{"compound": "MoReS2Te2", "space_group": "Cm, No. 8", "method": "PBE+D3(BJ)", "volume [Å³/atom]": 20}
{"compound": "ordered TiMo0.5W0.5C", "space_group": "P3m1, No. 156", "system": "(2,2) superlattice", "method": "PBEsol", "density [g/cm³]": 8.985, "mean distance to the nearest neighbour [Å]": 2.103, "lattice constant a [Å]": 2.985, "lattice constant c [Å]": 19.14, "mean distance from Mo to its 3 nearest neighbours [Å]": 2.108, "mean distance from W to its 3 nearest neighbours [Å]": 2.117}
{"compound": "Cu2Co2N", "space_group": "P4/mmm, No. 123", "method": "PBE", "remark": "doubtful", "formation energy [eV/atom]": 0.4}
{"compound": "WGeSi", "space_group": "Cmcm, No. 63", "method": "LDA", "lattice constant a [Å]": 4.587, "lattice constant b [Å]": 7.965, "lattice constant c [Å]": 4.583, "density [g/cm³]": 11.29, "mean distance to the nearest neighbour [Å]": 2.617, "mean distance from W to its 10 nearest neighbours [Å]": 2.647}
{"compound": "rock-salt mercury oxide", "space_group": "Fm-3m, No. 225", "method": "LDA", "remark": "doubtful: the average over energy may be far from the value at the Fermi level itself, and can even change the other way", "density of states within about 0.4 eV of the Fermi level [states/eV per atom]": 0.193}
{"compound": "CsTaS3", "space_group": "P63mc, No. 186", "method": "PBEsol", "formation energy [eV/atom]": -1.2}
{"compound": "CoO2", "system": "sheet, two layers, turned 180°, O over O", "method": "r²SCAN+D3(BJ)", "work function [eV]": 8.1}
{"compound": "Sn2Ge2SeSTe2", "space_group": "P4mm", "system": "1 + 1 superlattice", "method": "PBEsol", "density [g/cm³]": 5.891, "mean distance to the nearest neighbour [Å]": 2.732, "lattice constant a [Å]": 4.146, "lattice constant c [Å]": 12.28, "mean distance from Se to its nearest neighbour [Å]": 2.588, "mean distance from S to its nearest neighbour [Å]": 2.441}
{"compound": "aluminum antimonide", "expt.": "shear modulus 31.9 GPa, Young's modulus 83 GPa (polycrystal, 298 K), C11 88 GPa, C12 43 GPa, C44 41.6 GPa (300 K)", "method": "PET-OMAD-S (machine-learned potential)", "shear modulus (Hill average) [GPa]": 29.40, "Young's modulus (Hill average) [GPa]": 73.12, "elastic constant C11 [GPa]": 74.40, "elastic constant C12 [GPa]": 34.00, "elastic constant C44 [GPa]": 37.82}
{"compound": "Ni2SeS", "space_group": "R3m", "system": "1 + 1 superlattice", "method": "r2SCAN", "volume [Å³/atom]": 15}
{"compound": "ordered SnS1.5Te0.5", "space_group": "C2, No. 5", "method": "PBEsol", "formation energy [eV/atom]": -0.2}
{"compound": "AlGaPAs", "space_group": "P3m1", "system": "3 + 3 superlattice", "method": "PBEsol", "volume [Å³/atom]": 21}
{"compound": "Mn3Fe3SnGe", "space_group": "P3m1", "system": "2 + 2 superlattice", "method": "MACE-MPA-0 (machine-learned potential)", "volume [Å³/atom]": 13}
{"compound": "ordered In0.5Ga0.5S", "system": "two-dimensional crystal, bilayer, 0° twist, S over deeper-lying S", "method": "r²SCAN+D3(BJ)", "calculated band gap [eV]": 1.7}
{"compound": "Fe2NiB3", "space_group": "Cmcm, No. 63", "method": "PBE", "volume [Å³/atom]": 8}
{"compound": "ordered CuAl0.5In0.5O2", "space_group": "P3m1, No. 156", "system": "(1,1) superlattice", "method": "MACE-MPA-0 (machine-learned potential)", "volume [Å³/atom]": 12}
{"compound": "MoNi3", "space_group": "Pmmn, No. 59", "method": "PBEsol", "formation energy [eV/atom]": -0.1}
{"compound": "dhcp Pd", "space_group": "P63/mmc", "expt.": "Pd (Fm-3m): volume 14.71 Å³/atom (diffraction)", "method": "EAM (force field)", "volume [Å³/atom]": 15}
{"compound": "AlAg", "space_group": "Pmma, No. 51", "system": "(1,1) superlattice", "expt.": "AlAg (R-3m): volume 17.18 Å³/atom (diffraction)", "method": "WC", "volume [Å³/atom]": 16}
{"compound": "AlCNi3", "space_group": "Pm-3m, No. 221", "method": "MACE-MPA-0 (machine-learned potential)", "formation energy [eV/atom]": -0.2}
{"compound": "Fe2CoPt3NiRh", "space_group": "Pmm2", "system": "1 + 1 superlattice", "method": "PBE", "mean distance from Rh to its 12 nearest neighbours [Å]": 2.693}
{"compound": "ordered Al0.5Ga0.5As", "space_group": "P3m1, No. 156", "system": "(1,1) superlattice", "method": "HSE06@PBE", "calculated band gap [eV]": 1.5}
{"compound": "ordered HfNI0.5Br0.5", "system": "two-dimensional crystal, bilayer, 180° twist, I on top of N", "method": "PBE+D3(BJ)", "calculated band gap [eV]": 0.6}
{"compound": "NiPdGeSi", "space_group": "Pm, No. 6", "system": "(2,2) superlattice", "method": "PET-OMat-S (machine-learned potential)", "formation energy [eV/atom]": -0.4}
{"compound": "Bi2SSe2", "system": "two-dimensional crystal, 2L, parallel orientation, Se eclipsing Se", "method": "HSE06+D3(BJ)", "calculated smallest direct gap [eV]": 1.298}
{"compound": "indium monotelluride", "system": "two-dimensional crystal", "method": "r²SCAN+D3(BJ)", "calculated band gap [eV]": 2.0}
{"compound": "gallium(III) nitride", "expt.": "band gap 3.44 eV (hexagonal, 298 K)", "method": "mBJ", "calculated band gap [eV]": 3.1}
{"compound": "platinum ditelluride", "system": "two-dimensional crystal, 2L, parallel orientation, Te eclipsing Te", "method": "LDA", "calculated band gap [eV]": 0.2}
{"compound": "BiTeF", "space_group": "P63mc", "method": "WC", "remark": "doubtful: it includes the strain energy of another functional's geometry", "formation energy [eV/atom]": -1.1}
{"compound": "Cu2ScAlO4", "space_group": "P-6m2", "system": "2 + 2 superlattice", "method": "MACE-MPA-0 (machine-learned potential)", "bulk modulus [GPa]": 137}
{"compound": "ordered Cd0.5Zn0.5Se0.5Te0.25S0.25", "space_group": "P3m1, No. 156", "system": "(1,1) superlattice", "method": "MACE-MPA-0+D3(BJ) (machine-learned potential)", "volume [Å³/atom]": 26}
{"compound": "HfTiN", "space_group": "P-421m, No. 113", "system": "(2,2) superlattice", "method": "PBE", "calculated band gap [eV]": 0.0}